DFT results

Task: estimate the HSE06 hybrid DFT result for the ordered Hf0.5Zr0.5WC2 (010) surface (C2/m, no. 12) (7.9 Å film).
Answer: calculated Eg 0.00 eV

Q: What does HSE06 hybrid DFT give for the (100) surface of In2GaAlTe4 (C2) (7.0 Å film)?
A: The calculated Eg is 1.84 eV.

Task: estimate the HISS result for the (11-20) surface of Zr4InGeN2 (P-6m2) (8.1 Å film).
Answer: calculated Eg 0.00 eV

Q: What does r2SCAN meta-GGA give for CuAgZnSnS4 (I-4, no. 82)?
A: The calculated Eg is 0.34 eV.
In experiments on CuAgZnSnS4 (I-4), the band gap is 1.57 eV (film, reflectance).

Q: What does HISS give for the HfCoSi (001) surface (Pnma, no. 62) (3.5 Å film)?
A: The calculated Eg is 0.00 eV.

Task: estimate the SCAN+rVV10 result for the YIrO4 (001) surface (P2_1/c, no. 14) (3.6 Å film).
Answer: calculated Eg 0.86 eV

Q: What does LAK give for TiRu4Si2Ge (Pmmm, no. 47)?
A: The calculated Eg is 0.00 eV.

Q: What does HSE03 give for the Zr8NO2 (10-10) surface (P-3m1, no. 164) (5.8 Å film)?
A: The calculated Eg is 0.00 eV.

Task: estimate the HSE06 hybrid DFT result for the CsZnI3 (001) surface (C2/m, no. 12) (12.3 Å film).
Answer: calculated Eg 4.50 eV

Task: estimate the MGGAC result for white tin (tin).
Answer: calculated Eg 0.00 eV
In experiments on it, the band gap is 0 eV (a metal, no gap).

Task: estimate the MVS result for a two-dimensional structure of VTeI (P2_1/m, no. 11) (1 layer).
Answer: calculated Eg 0.61 eV

Task: estimate the HISS result for the (101) surface of PtCu6 (I4/mmm) (8.0 Å film).
Answer: calculated Eg 0.00 eV